DFT results

formula; space group; system; method; volume [Å³ per atom]; experiment
WAl2; Fm-3m; -; PBE; 19; -
dyscrasite (Ag₃Sb); Pmm2, no. 25; under uniaxial strain of +1% in the [001] direction; optB88-vdW; 21; unstrained Ag3Sb (Pmm2): volume = 18.93 Å³/atom (diffraction)
ZnSiN₂ (zinc silicon nitride); P2₁/c, no. 14; biaxial ε∥ = -0.5%, (001) plane; LDA; 11; -
ordered In₀.₇₅Al₀.₂₅Sb; Pmm2, no. 25; -; PET-OMat-S (machine-learned potential); 35; -
ordered Sc₀.₅In₀.₅N; C2/c, no. 15; -; PBE; 12; -
Mg₂LiGe; F4̄3m, no. 216; -; rSCAN; 19; -
Ti₅VC₆; C2/m, no. 12; -; GFN1-xTB (tight binding); 9; -
WMoP2As2; Cm; -; r2SCAN; 16; -
TaNb3Se8; P2/m; -1.5% uniaxial strain along [100]; MACE-MPA-0 (machine-learned potential); 22; -
Fe2Pt3Co3; P4mm; +2.4% biaxial strain in the (001) plane; MACE-MPA-0 (machine-learned potential); 13; -
Fe₃Co₂Ni; P3̄m1, no. 164; -; PBE; 12; -
Ti₂NbN₃; I4/mmm, no. 139; biaxial ε∥ = +2.4%, (001) plane; PBEsol; 10; -
beta-quartz silicon(IV) oxide; -; biaxial ε∥ = -2.4%, (0001) plane; PET-OMAD-S (machine-learned potential); 14; unstrained SiO2 (P6222): volume = 13.23 Å³/atom (diffraction)
Hf₃GeO₈; P4̄m2, no. 115; -; PET-OMat-S (machine-learned potential); 11; -
YAu₂; I4/mmm, no. 139; -; r2SCAN; 21; -
delta-molybdenum mononitride; P6₃mc, no. 186; at a pressure of 10 GPa; r2SCAN; 10; MoN (P63mc) at ambient pressure: volume = 10.01 Å³/atom (diffraction)
ordered InP₀.₂₅As₀.₇₅; Amm2, no. 38; -; PBEsol; 27; -
LiScSTe; Pmm2, no. 25; -; PBEsol; 22; -
ScMnBC; P4mm, no. 99; -; MACE-MPA-0 (machine-learned potential); 11; -
Cr3InN; Pm-3m; -; PBE; 12; -
HgZnSSe; R3m, no. 160; biaxial ε∥ = +1%, (0001) plane; Stillinger-Weber (force field); 24; -
CaCO₃ (calcium carbonate); Pnma, no. 62; under uniaxial strain of +2% in the [001] direction; PBE; 13; unstrained CaCO3 (Pnma): volume = 11.35 Å³/atom (diffraction)
Sr₂BiTaO₆; R3̄, no. 148; -; PBEsol; 15; -
rhombohedral KNbO3; R3m; -; MACE-MPA-0 (machine-learned potential); 14; KNbO3 (P4mm): volume = 12.98 Å³/atom (diffraction)